Simulation summary

With DFT (r2SCAN), we obtain for GaK2O2F in P-3m1, no. 164 an electron effective mass of 0.42 mₑ. Calculations on SrSiAs2 in I-42d, no. 122 with mBEEF yield a reciprocal of the direction-averaged inverse hole effective mass of 0.353 mₑ. With HSE06+D3(BJ), we obtain for Zr2TiS2Se4 in C2/m, no. 12 (remark: doubtful: it includes the strain energy of another functional's geometry) a formation enthalpy of -1.53 eV per atom. Calculations on Al3InSb4 in P3m1, no. 156 with PBE0 yield a V/N of 30.6 Å³/atom. Calculations on Be3HgS2Se2 in Cmm2, no. 35 with MACE-MPA-0 (machine-learned potential) yield a formation enthalpy of -0.63 eV per atom. Calculations on galena (PbS) in Fm-3m (+1% uniaxial strain along [110], other dimensions held) with DFT (PBEsol) yield a total energy per atom referenced to zero strain of 0.667 meV/atom and a σ_uniaxial (tensile > 0) of 0.999 GPa. With rVV10, we obtain for VHfSe2Te2 in P2/m, no. 10 a min. optical phonon freq. at Γ (imag. as negative) of 66.77 cm⁻¹. Calculations on AlAg2 in P-62m, no. 189 with DFT (PBEsol) yield a V/N of 16.1 Å³/atom. With DFT (r2SCAN), we obtain for GaV4GeC2 in P-6m2, no. 187 an a-axis length of 2.958 angstrom, a cell length c of 12.40 angstrom, a crystal density of 6.537 g/cm³ and a mean nearest-neighbour (NN) spacing of 2.176 angstrom. With DFT (r2SCAN), we obtain for half-Heusler titanium cobalt antimonide (under uniaxial strain of -1% in the [110] direction) (remark: without LO-TO splitting) a highest optical phonon frequency at Γ of 266 cm⁻¹. When unstrained TiCoSb (half-Heusler, F-43m) is measured, the highest zone-centre phonon is 264 cm⁻¹ (300 K, Raman spectroscopy). Calculations on CaInN in P4/nmm with DFT (PBEsol) yield a D(E) averaged from about 0.2 eV below to about 0.2 eV above EF of 0.125 states/eV per atom, a polycrystalline shear modulus in the Voigt-Reuss-Hill approximation of 43.88 GPa, a VRH Young's modulus of 110.5 GPa, an elastic constant C11 of 121.9 GPa, an elastic constant C12 of 45.23 GPa and an elastic constant C13 of 47.34 GPa. With DFT (r2SCAN), we obtain for InSr2SbO6 in C2/m, no. 12 an electron effective mass of 0.34 mₑ.